Simulation summary

zincblende zinc monoxide, (110) surface plane, 9.7-Å-thick slab / PBEsol+D3 / E_vac − E_CBM: 4.52 eV; vs expt.: ZnO (hexagonal, P63mc): electron affinity 4.57 eV
GaB2AsSb2 (P3m1) / PBEsol / electronic DOS in a window of about ±0.4 eV centered on the Fermi energy: 0.158 states/eV per atom
ordered InSe0.5S0.5 (No. 164), 2D form, 2 layers thick / HSE06@PBE / calculated smallest direct gap: 1.946 eV
Zr2HfS6 (No. 164) / HSE06@PBE / calculated widest gap in the density of states around EF: 1.853 eV / calculated energy of the lowest unoccupied state relative to the highest occupied state: 1.853 eV
stannic sulfide (SnS2) (No. 122), (110) surface plane, 11.7-Å-thick slab / r²SCAN / E_vac − E_CBM: 4.83 eV; vs expt.: SnS2 (P-3m1): electron affinity 4.2 eV
GaInSe3 (No. 155), substitutional Si on the Ga site, 1 in every 6 substituted / PBEsol / energy of substitution: 0.87 eV
Fe2BaS4 (No. 87), (100) surface plane, 10.9-Å-thick slab / r²SCAN+rVV10 (remark: doubtful) / electronic DOS in a window of about ±0.2 eV centered on the Fermi energy: 0.860 states/eV per atom
Hf3Ti2CN4 (R3m), Pb substituting for Ti (site 1 of 2), 16.7% Pb / PBE / length of lattice vector a: 3.223 Å / c-axis length: 39.20 Å / mean dopant-site bond length (CN = 6): 2.540 Å / volumetric strain based on volume per atom: 6.626 %
ordered PbS0.25Se0.75 (No. 123), (110) surface plane, 12.1-Å-thick slab / PET-OMat-S (machine-learned potential) / surface energy σ: 0.12 J/m^2
Sn2Ag (No. 225), (111) surface plane, 7.9-Å-thick slab / PBE / calculated energy band gap: 0.00 eV
rhombohedral perovskite lanthanum aluminum oxide, (11-20) surface plane, 5.4-Å-thick slab / PBE / calculated smallest direct gap: 3.649 eV; vs expt.: bulk LaAlO3 (R-3c): band gap 5.6 eV (single crystal, optical measurement)
Ru2NbTi (No. 225), (110) surface plane, 6.6-Å-thick slab / PBEsol / average nearest-neighbor distance: 2.616 Å / vertical distance between the film's topmost and bottommost nuclei: 4.479 Å / closest atom–atom distance: 2.547 Å
ordered GaP0.5Sb0.5 (No. 156) / PBE / formation energy from the elements: -0.20 eV per atom
Na2BiSbO6 (R3) / r²SCAN / average electron effective mass: 0.45 m_0
AlScY2O6 (No. 148), (11-20) surface plane, 10.9-Å-thick slab / MACE-MPA-0 (machine-learned potential) / surface energy σ: 1.04 J/m^2
FeCo (No. 164), with +1.5% equibiaxial strain applied parallel to (0001) / PBE (remark: not the ground state; doubtful: the run may have ended in a false, metastable or unconverged electronic or spin state) / electronic DOS in a window of about ±0.4 eV centered on the Fermi energy: 1.372 states/eV per atom / spin polarization near the Fermi level: -0.79 % / largest single-site spin moment (m_max): 1.360 Bohr magnetons; vs expt.: unstrained Fe0.5Co0.5 (B2, Pm-3m): ordered moment 3 μB (for Fe, ordered alloy, approximate value, polarised neutron diffraction)